| formula | symmetry | case | functional | remark | result | expt. |
|---|---|---|---|---|---|---|
| Pb<sub>4</sub>As<sub>2</sub>O | I4/mmm | - | mBJ | - | theoretical energy band gap 0.00 eV | - |
| rock-salt HfN | - | - | DFT (PBEsol) | - | V/N 11.3 Å³ per atom | volume = 11.53 Å³/atom (diffraction) |
| Ni<sub>2</sub>Sr<sub>4</sub>O<sub>7</sub> | Cmce | - | PBE+U | - | lattice parameter a 12.64 Å; unit cell dimension b 5.478 Å; unit-cell edge length c 10.70 Å | - |
| ordered Cd<sub>0.5</sub>Zn<sub>0.5</sub>SnO<sub>3</sub> | R3 | - | HSE06@PBE | - | theoretical smallest valence-to-conduction band gap at the same k-point 3.004 eV | - |
| rhombohedral AlLaO<sub>3</sub> | - | pressure: 3 GPa | DFT (PBEsol) | doubtful | hole eff. mass (directional harmonic avg.) 1.624 mₑ | - |
| PtSnS<sub>3</sub>Se | P3m1 | +1.6% (0001) biaxial strain | optB88-vdW | - | strain energy per atom 5.799 meV atom⁻¹; direction-averaged in-plane stress σ<sub>ip</sub> (positive for tension) 2.553 GPa | - |
| ordered Sn<sub>0.2</sub>Si<sub>0.8</sub>C | Imm2 | (001)-plane biaxial strain: +1%, cell clamped out of plane | DFT (PBEsol) | - | hole eff. mass (directional harmonic avg.) 0.591 mₑ; strain energy per atom 3.220 meV atom⁻¹; direction-averaged in-plane stress σ<sub>ip</sub> (positive for tension) 4.576 GPa | - |
| beta-Ge<sub>3</sub>N<sub>4</sub> | P6<sub>3</sub>/m | +1% (0001) biaxial strain | DFT (PBEsol) | - | theoretical smallest valence-to-conduction band gap at the same k-point 1.462 eV | - |
| 8H-ZnS | P6<sub>3</sub>mc | (0001)-plane biaxial strain: -3%, cell clamped out of plane | DFT (PBE) | - | effective mass of electrons 0.18 mₑ | unstrained ZnS (phase not stated): electron mass = 0.28 m_e (300 K) |
| Y<sub>2</sub>S<sub>2</sub>Te | I4/mmm | pressure: 2 GPa | DFT (PBEsol) | - | V/N 25.0 Å³ per atom | - |
| Ga4SeS5 | - | sheet | PBEsol0 | - | theoretical smallest valence-to-conduction band gap at the same k-point 3.728 eV | - |
| SnGe5 | Imm2 | - | DFT (PBEsol) | - | V/N 24.7 Å³ per atom | - |
| ordered Si<sub>0.5</sub>Ge<sub>0.5</sub> | P6<sub>3</sub>/mmc | - | DFT (PBEsol) | - | bulk modulus B<sub>0</sub> 84 GPa | - |
| antiperovskite Mn3GaC | Pm-3m | - | DFT (PBE) | - | V/N 11.1 Å³ per atom | volume = 11.83 Å³/atom (diffraction) |
| GaS | R-3m | +1.2% (0001) biaxial strain | PBE+D3(BJ) | - | frequency of the lowest Γ-point optical mode (negative values denote imaginary frequencies) 70.49 cm-1 | - |
| delta-WN | P-6m2 | - | WC | - | electronic density of states near the Fermi level (within about 0.2 eV) 0.506 states/eV per atom; average Fermi velocity 7.191 10⁵ m/s | - |